First-principles data

Formula & Space group & Case & Theory & Remark & ΔH$_f$ [eV atom⁻¹] & measured \\
\hline
HgPbSe$_2$ & R3m & - & rev-vdW-DF2 & - & -0.1 & - \\
ordered Ta$_{0.5}$Nb$_{0.5}$P & Imm2 & - & PBEsol & - & -1.1 & - \\
ordered InAs$_{0.25}$Sb$_{0.75}$ & P$\bar{4}$3m & - & PET-OMat-S (machine-learned potential) & - & -0.1 & - \\
ordered Sb$_2$S$_{1.5}$Se$_{1.5}$ & Pm & freestanding sheet, thickness 1 layer & PET-MAD-S 1.6+D3(BJ) (machine-learned potential) & - & -0.2 & - \\
ordered CoGe$_{0.4}$Si$_{0.6}$ & C2/m & - & PET-OMat-S (machine-learned potential) & - & -0.2 & - \\
NiW$_2$TiGe$_8$ & Pm & - & PET-OMat-S (machine-learned potential) & - & 0.0 & - \\
InSc$_2$N$_3$ & P$\bar{3}$m1 & - & SevenNet-0 (machine-learned potential) & - & -1.2 & - \\
ordered Hf$_{0.8}$Ti$_{0.2}$N & I4/mmm & - & RPBE & doubtful: it includes the strain energy of another functional's geometry & -1.7 & - \\
TiHfMgSrO$_6$ & Pmmm & - & PBEsol & - & -3.0 & - \\
SnZnHgSe$_2$S$_2$ & C2 & - & PET-OMAD-S (machine-learned potential) & - & -0.4 & - \\
In$_3$Al$_5$P$_3$As$_2$Sb$_3$ & Pm & - & r2SCAN & - & -0.4 & - \\
W$_2$MoO$_9$ & Cmmm & - & PBE & - & -2.1 & - \\
ordered Ba$_{0.75}$Sr$_{0.25}$Si$_2$ & R32 & - & PBE & - & -0.4 & - \\
AuPt$_3$ & C2/c & - & PBEsol & - & 0.0 & - \\
cubic spinel cadmium orthostannate & - & - & SevenNet-l3i5 (machine-learned potential) & - & -1.2 & - \\
V$_2$Ru$_3$Zr$_3$Si & P$\bar{6}$ & - & PET-MAD-S 1.6 (machine-learned potential) & - & -0.4 & - \\
MgZn2O3 & Cm & - & r2SCAN & doubtful: it includes the strain energy of another functional's geometry & -2.1 & - \\
Mg3HgZn4S8 & R3m & - & optB88-vdW & doubtful: it includes the strain energy of another functional's geometry & -1.1 & - \\
Sn$_2$MgO$_5$ & Cmcm & - & PBEsol & - & -2.0 & - \\
Pt$_2$Pd$_4$La$_9$ & P1 & - & rSCAN & doubtful: it includes the strain energy of another functional's geometry & -0.8 & - \\
ordered W$_{0.5}$Mo$_{0.5}$O$_2$ & Cm & - & PBE+D3(BJ) & - & -1.9 & - \\
Pd$_4$Pt$_2$GeSi$_2$ & Amm2 & - & PBE & - & -0.6 & - \\
orthorhombic SRO & - & - & PBEsol & - & -1.9 & - \\
SiO2 & Pna21 & - & r2SCAN & doubtful: it includes the strain energy of another functional's geometry & -3.1 & SiO2 (α quartz, P3121): formation enthalpy = -911 kJ/mol (298.15 K) \\
Ga$_2$AlIn$_9$N$_{12}$ & P31m & - & LDA & - & -0.4 & - \\
FePt (iron platinum) & R$\bar{3}$m & - & PET-OMat-S (machine-learned potential) & - & -0.1 & FePt (P4/mmm): formation enthalpy = -45.9 kJ/mol (give or take 0.02) \\
Sn$_2$Ni$_3$Ag$_2$ & Cm & - & r2SCAN+rVV10 & doubtful: it includes the strain energy of another functional's geometry & 0.1 & - \\
LiGe & I4$_1$/a & - & PET-OMAD-S (machine-learned potential) & - & -0.3 & - \\
Cd12S9TeSe2 & P31m & - & r2SCAN & - & -0.8 & - \\
PbHgNi$_2$ & P$\bar{6}$m2 & - & PBE & - & 0.1 & - \\
tetragonal Ni$_2$BaAs$_2$ & I4/mmm & - & SevenNet-0 (machine-learned potential) & - & -0.7 & - \\
monoclinic ordered PbTe$_{0.125}$S$_{0.125}$Se$_{0.75}$ & P2/m & - & PBE & - & -0.6 & - \\